Computed values

| Formula | Symmetry | System | Theory | Remark | ω_max(Γ) [cm-1] | lab value |
|---|---|---|---|---|---|---|
| In3Al | Pm-3m, no. 221 | - | DFT (r2SCAN) | without LO-TO splitting | 136 | - |
| GaIn3N3As | P3m1, no. 156 | under biaxial strain of +2% in the (11-20) plane, other dimensions fixed | GFN1-xTB (tight binding) | without LO-TO splitting | 429 | - |
| Sc3BSn | Pm-3m, no. 221 | under uniaxial strain of +2% in the [111] direction | PET-OMat-S (machine-learned potential) | without LO-TO splitting | 488 | - |
| rock-salt LaAs | Fm-3m | +1.5% uniaxial strain along [110] | PBE+D3(BJ) | without LO-TO splitting | 134 | - |
| B2 YRh | Pm-3m | at 2 GPa | DFT-LDA | without LO-TO splitting | 153 | - |
| Al5InP6 | P3m1, no. 156 | - | MACE-MPA-0+D3(BJ) (machine-learned potential) | without LO-TO splitting | 453 | - |
| Ag3ClBr2 | P-3m1, no. 164 | - | DFT (r2SCAN) | without LO-TO splitting | 168 | - |
| HfZrC2 | R-3m, no. 166 | cell parameters taken from ZrTaC2 | DFT (r2SCAN) | without LO-TO splitting | 737 | - |
| SnPbSi | Cm | - | PET-OMAD-S (machine-learned potential) | without LO-TO splitting | 418 | - |
| AlN | - | cell parameters taken from GaN | DFT-LDA | without LO-TO splitting | 669 | AlN (F-43m): highest zone-centre phonon = 646 cm⁻¹ (film, infrared spectroscopic ellipsometry) |
| AlCd3Ni3As | Pmm2, no. 25 | - | SevenNet-0 (machine-learned potential) | without LO-TO splitting | 305 | - |
| Ni7Co2Fe2Mn | Pmmm, no. 47 | - | MEAM (force field) | without LO-TO splitting | 301 | - |
| wurtzite CdSe | - | under uniaxial strain of -1.5% in the [0001] direction | MACE-MPA-0 (machine-learned potential) | without LO-TO splitting | 167 | - |
| SnSi3 | P3m1, no. 156 | under uniaxial strain of +1.6% in the [11-20] direction, other dimensions fixed | GFN1-xTB (tight binding) | without LO-TO splitting | 439 | - |
| ZrPbO3 | Pm-3m, no. 221 | cell parameters taken from PbTiO3 | LAK | without LO-TO splitting | 752 | - |
| SnGeSi6 | R3m, no. 160 | - | DFT-LDA | without LO-TO splitting | 479 | - |